DFT results

VNbO4 (space group Cmmm) | DFT (PBEsol) | formation enthalpy -2.59 eV atom⁻¹
BaCaTi2O6 (space group P4mm), +3% biaxial strain in the (001) plane, other dimensions held | HSEsol | calculated smallest direct gap 3.730 eV
Li3VO4 (space group Pmn21) | r²SCANh | calculated smallest direct gap 5.269 eV [expt.: optical gap 3.87 eV (single crystal, UV-visible transmission edge)]
Al2Cu (space group P-3m1, trigonal), -2% biaxial strain in the (0001) plane | PET-OMat-S (machine-learned potential) (remark: without LO-TO splitting) | highest optical phonon frequency at Γ 334 cm^-1